crystal & space group & functional & atomic volume [Å3/atom] & measured \\
\hline
rhombohedral BiS$_{2}$Tl & R3m & PET-OMat-S (machine-learned potential) & 28.1 & BiS2Tl (R-3m): volume 26.59 Å³/atom (295 K, diffraction) \\